First-principles data

Formula & Space group & experiment & Theory & Result \\
\hline
ZnAl2Te4 & I-4 & - & Boltzmann equation in r2SCAN & r2SCAN BTE coherent share of κ$_{lat}$ at 300 K 0.59 %; lattice thermal conductivity anisotropy ratio κ$_{max}$/κ$_{min}$ at 300 K (BTE, r2SCAN) 1.10; minimum over directions of the r2SCAN lattice thermal conductivity (LTC) at 300 K 6.01 W/(m K); r2SCAN BTE mode-averaged phonon linewidth normalized by frequency at 300 K 0.73 %; average lattice thermal conductivity at 300 K from the Boltzmann transport equation with r2SCAN 6.21 W/(m K) \\
Al$_{2}$SbP & #115 & - & HSEsol & cell volume per atom 24.2 Å³ per atom \\
barium gold sulfide (BaAu$_{2}$S$_{2}$) & #141 & optical gap = 2.49 eV (at an unstated temperature), band gap = 2.49 eV & DFT-HSE06 & calculated lowest direct bandgap 2.56 eV; calculated band gap in the presence of spin-orbit coupling 2.46 eV \\
intermetallic Zr$_{2}$FeNi$_{6}$ & #12 & - & DFT-r2SCAN & bulk modulus B 184 GPa \\
Li$_{2}$HgSiTe$_{4}$ & #121 & - & DFT-r2SCAN & calculated density 5.11 g/cm3; energy relative to competing phases 5 meV/atom; atomization energy per atom 2.71 eV/atom \\
Sc$_{2}$AsTe & #166 & - & r2SCAN+rVV10, from the optical spectrum & intraband plasma frequency 3.81 eV \\
holmium indium nitride (Ho$_{3}$InN) & #221 & - & r2SCAN, from the optical spectrum & intraband plasma frequency 3.34 eV \\
Sr$_{3}$SbBO$_{3}$ & #194 & - & DFT-HSE06 & calculated lowest direct bandgap 3.03 eV \\